With DFT-PBEsol, we obtain for Lu2Pt2Al (Immm, orthorhombic) a bulk modulus of 132 GPa. With DFT-PBEsol, we obtain for Nb2Ag (Fmmm, orthorhombic) a bulk modulus of 163 GPa. Calculations on AgInAt4 (I-4, tetragonal) with PET-MAD-S 1.6 (machine-learned potential) yield a bulk modulus of 10 GPa. With PET-MAD-S 1.6 (machine-learned potential), we obtain for CaLa2Cu (P4mm, tetragonal) a bulk modulus of 29 GPa. With SevenNet-l3i5 (machine-learned potential), we obtain for NbZn2Si (P4/mmm, tetragonal) (remark: doubtful: it relaxed to a cell whose proportions differ from the given one's by over 8%) a bulk modulus of 145 GPa. With DFT-PBEsol, we obtain for ZnZr6Sn (P-6m2) a bulk modulus of 107 GPa. Calculations on NaPt2S3 (R-3m, rhombohedral) with vdW-DF2 yield a bulk modulus of 40 GPa. Calculations on CaAg2SeTe (P3m1, trigonal) with DFT-PBEsol yield a bulk modulus of 55 GPa. Calculations on Ti3Al (I4/mmm, tetragonal) with DFT-r2SCAN yield a bulk modulus of 119 GPa. Experimentally, Ti3Al (P63/mmc) has a bulk modulus of 113 GPa. Calculations on Pb5GeTe6 (C2/m, monoclinic) with DFT-PBEsol yield a bulk modulus of 46 GPa. Calculations on ordered Mg0.4Cd0.6S0.4Se0.6 (R3m, rhombohedral) with PET-OMAD-S (machine-learned potential) yield a bulk modulus of 52 GPa. Calculations on KIF6 (R-3, rhombohedral) with PET-MAD-S 1.6 (machine-learned potential) yield a bulk modulus of 20 GPa. Calculations on Ca2IrH5 (I4mm, tetragonal) with DFT-PBEsol yield a bulk modulus of 55 GPa. With DFT-PBEsol, we obtain for NiCuAl2 (P4/mmm, tetragonal) a bulk modulus of 154 GPa. Calculations on W4SiC3 (Fmm2, orthorhombic) with DFT-PBEsol yield a bulk modulus of 332 GPa. Calculations on Ti2PtAl5 (Cmmm) with PET-MAD-S 1.6 (machine-learned potential) yield a bulk modulus of 124 GPa.